Calculated properties

r2SCAN meta-GGA gives Cu$_{2}$O$_{2}$Sr [I4$_{1}$/amd] (+1.5% biaxial strain in the (001) plane, other dimensions held) an average distance from each atom to its closest neighbor of 1.970 angstrom, a d$_{min}$(Cu–first shell) of 1.845 angstrom and a longest Cu–X distance (X = first-shell neighbor) of 1.845 angstrom.

r2SCAN meta-GGA gives CVW [P$\bar{3}$m1] a phonon-limited basal-plane resistivity at room temperature of 14.30 uOhm cm, a ρ$_{ph}$(300 K) along c of 11.52 uOhm cm, an electron-phonon coupling strength λ of 0.351 and an average distance an electron travels between collisions at room temperature of 7.651 nm.

DFT (PBEsol) predicts that fcc platinum (+1% biaxial strain in the (110) plane) has a volume per atom of 15.2 Å3/atom. In the lab, unstrained Pt (Fm-3m) shows a volume of 15.08 Å³/atom (diffraction).

r2SCAN meta-GGA predicts that TiRu2RhAl2 [Cmmm] has a density of electronic states g(E) within roughly 0.2 eV on either side of the Fermi level of 0.350 states/eV per atom.

DFT (PBEsol) predicts that ordered Ta$_{0.5}$Nb$_{0.5}$Pd [P4/mmm] has a ΔE$_{f}$ of -0.33 eV atom⁻¹.

r2SCAN meta-GGA predicts that InLaTe [P4/nmm] has a density ρ of 6.720 g/cm3, an average distance from each atom to its closest neighbor of 3.212 angstrom, a unit-cell parameter a of 4.515 angstrom, a unit cell dimension c of 9.244 angstrom and an average nearest-neighbor distance at the 8-coordinate In site of 3.376 angstrom.

WC gives Ag$_{2}$Tl [Cm] (on the lattice of Ag2Al) a density of electronic states g(E) within roughly 0.2 eV on either side of the Fermi level of 0.266 states/eV per atom.

DFT-LDA predicts that FeCoGe4 [Cmmm] has a calculated VBM–CBM gap of 0.00 eV.

OFR2 predicts that InSi$_{2}$ [R$\bar{3}$m] has a ΔE$_{f}$ of 0.24 eV atom⁻¹.

r2SCAN+rVV10 predicts that CdBeZn2O4 [I-42m] has a CBM effective mass of 0.25 m0.

r2SCAN meta-GGA gives Au$_{2}$Si$_{2}$Y [I4/mmm] (+6.75% shear strain between [110] and [001]) (remark: without LO-TO splitting) a maximum zone-center phonon frequency (no LO-TO splitting) of 482 cm⁻¹.

PET-OMat-S (machine-learned potential) gives RbSbSr [P4/nmm] a bulk modulus B of 15 GPa.

DFT (PBEsol) gives Ba$_{2}$O$_{6}$PbZr [I4/m] (remark: without LO-TO splitting) a maximum zone-center phonon frequency (no LO-TO splitting) of 720 cm⁻¹.

Stillinger-Weber (force field) gives Cd$_{3}$STe$_{2}$ [Imm2] (-2% biaxial strain in the (001) plane) (remark: without LO-TO splitting) a maximum zone-center phonon frequency (no LO-TO splitting) of 354 cm⁻¹.

EV93 gives ZnCrO$_{4}$ (zinc chromate(VI)) [P2/c] a CBM effective mass of 1.10 m0.

DFT (PBEsol) gives ordered Mg$_{0.2}$Zn$_{0.8}$O [I4/m] a bulk modulus B of 180 GPa.